DFT results

r2SCAN-D4/SMD//B3LYP-D4 gives Si–O scission by 2 HF(aq) in the Si(OSiH$_{3}$)F$_{2}$-OSiH$_{3}$ cluster representing SiO$_{2}$ (associative reaction path, 1 M etchant as a preformed complex, 3 added explicit waters) (remark: this method missed its lab check) a largest free energy barrier at 25 °C measured from the reactants or any preceding minimum of 48.3 kJ/mol and a log10(k$_{Eyring}$/s⁻¹) per bond at 25 °C with 1 mol/L pre-associated etchant of 4.3.
transition-state theory on HSE06-D3(BJ)//r2SCAN+rVV10 predicts that tricarbonyl(trimethylenemethane)ruthenium adsorbed on a full inhibitor layer of bis(dimethylamino)dimethylsilane (bound by SiMe2(NMe2)2 + H* → SiC4H12N* + C2H7N; 2.3 per nm²), less one molecule per cell, on hydroxylated monoclinic ZrO$_{2}$ (-111) surface with a bridging OH density of 4.5 nm⁻² (surface cell area 1.33 nm²) (remark: not checked against measurements; with estimated vibrations) has an Arrhenius activation energy of molecular desorption at 250 °C of 1.01 eV, a log10 k$_{des}$ (k$_{des}$ in s⁻¹) for desorption of the intact molecule at 150 °C of 5.2, a log10 k$_{des}$ (k$_{des}$ in s⁻¹) for desorption of the intact molecule at 250 °C of 7.5 and a log10 k$_{des}$ (k$_{des}$ in s⁻¹) for desorption of the intact molecule at 350 °C of 9.1.
PBE0-D3(BJ) predicts that the gas-phase reaction AgCl(CO) → AgCl + CO has an initial-state Ag-C bond length for the ligand that is lost of 1.989 Å, a total Wiberg-Mayer bond order to the dissociating ligand of 0.55, a relaxed stretching force constant of the bond being broken of 164 N/m, a Q$_{Bader}$(L), L = leaving ligand, reactant geometry of 0.05 e and a D$_{e}$ to unrelaxed fragments of 120 kJ/mol.
rev-vdW-DF2 predicts that Co2B [I4/mcm] (remark: only collinear orders in a small cell were searched) has a net moment m per formula unit of 1.92 Bohr magnetons and a maximum atomic magnetic moment μ$_{max}$ of 0.98 Bohr magnetons. In the lab, Co2B (I4/mcm) shows an ordered moment of 0.81 μB (single crystal, for Co, magnetometry).